Calculated properties

We ran HSE12s+SOC on CaAl2Si2-type BaMg2As2(11-20) surface (P-3m1, #164) (11.2 Å thick film) and found that its computed smallest direct gap is 1.688 eV.
When the (100) surface of CdHg2Zn2Se5 (Imm2) (8.3 Å film) is calculated with HISS, the computed smallest direct gap is 1.992 eV.
We ran vdW-DF3-opt2 on RbCuO2 (Cmcm) and found that its computed smallest direct gap is 1.503 eV.
When InGa4AlSb6 (Cm, #8) is calculated with HISS+SOC, the computed smallest direct gap is 0.836 eV and the hole mass (harmonic mean over directions) is 0.110 m_e.
We ran HSE on MgCdTe2 (Pmn2_1, #31) and found that its computed smallest direct gap is 2.288 eV.
When a (001)-oriented surface of SrSeO4 (strontium selenate) (I4_1/a, #88) (12.1 Å thick film) is calculated with DFT-LDA, the computed smallest direct gap is 3.658 eV.
We ran r²SCAN on YCuO3 (Pbcm, #57) and found that its computed smallest direct gap is 1.558 eV.
When the (110) surface of Ag2GeSbS4 (Pmn21) (10.3 Å film) is calculated with HSE, the computed smallest direct gap is 2.394 eV.
We ran DFT-LDA on Ga2AlB2As5(11-20) surface (R3m, #160) (7.5 Å thick film) and found that its computed smallest direct gap is 1.102 eV.
We ran GGA-PBEsol on Ga4AlAs5(100) surface (Imm2, #44) (8.1 Å thick film) and found that its computed smallest direct gap is 0.987 eV. In the lab, Al0.2Ga0.8As (alloy, F-43m) shows a band gap of 1.7 eV (film, host layers of quantum well solar cell).
When Ga3Al2Sb5(100) surface (C2, #5) (19.4 Å thick film) is calculated with HISS, the computed smallest direct gap is 1.221 eV. Measurements on Al0.4Ga0.6Sb (alloy, F-43m) find a band gap of 1.16 eV (300 K, cast ingot, p-type 8.6e17 to 2.8e18 cm-3, optical).
When RbCaBrI2 (P2_1/m, #11) is calculated with HISS, the computed smallest direct gap is 5.413 eV and the hole mass (harmonic mean over directions) is 1.830 m_e.
When HfSiC2 (Pmc2_1, #26) is calculated with HSE, the computed smallest direct gap is 1.213 eV.
When theta-aluminium oxide (C2/m, #12) is calculated with PBEsol+D3(BJ), the computed smallest direct gap is 4.942 eV. In experiments on Al2O3 (α, R-3c), the band gap is 8.8 eV (direct).
When α-tellurium(IV) oxide is calculated with HSE, the computed smallest direct gap is 4.111 eV. Measurements on TeO2 (P41212) find a smallest direct gap of 3.79 eV (alpha-TeO2 (paratellurite), powder, diffuse reflectance spectroscopy).
When LiSrAs(010) surface (Pnma, #62) (6.7 Å thick film) is calculated with GW (G0W0 from r²SCAN), the computed smallest direct gap is 2.213 eV.
When Ag3AuS2(010) surface (Ibam, #72) (12.7 Å thick film) is calculated with r²SCAN, the computed smallest direct gap is 1.750 eV.
When CaBi2O6(11-20) surface (P-31m, #162) (11.1 Å thick film) is calculated with GGA-PBEsol, the computed smallest direct gap is 0.773 eV.
We ran GGA-PBEsol on Cd4ZnSe5(11-20) surface (R3m, #160) (8.5 Å thick film) and found that its computed smallest direct gap is 1.433 eV.
We ran DFT-LDA on the (110) surface of K4AgCl5 (I4) (13.5 Å film) and found that its computed smallest direct gap is 2.974 eV.
We ran DFT-LDA on LuYO4 (Cm, #8) and found that its computed smallest direct gap is 3.804 eV.
When Ca2ZrO4(100) surface (Pbam, #55) (14.2 Å thick film) is calculated with HISS, the computed smallest direct gap is 4.426 eV.
We ran GGA-PBEsol on Cd2ZnSe3(11-20) surface (P3m1, #156) (8.4 Å thick film) and found that its computed smallest direct gap is 1.493 eV. Measurements on bulk Cd2ZnSe3 (alloy, P63mc) find a band gap of 1.99 eV (295 K, photoluminescence).
We ran HSE on Sr2SbSnP(010) surface (P2_1/m, #11) (4.4 Å thick film) and found that its computed smallest direct gap is 1.099 eV.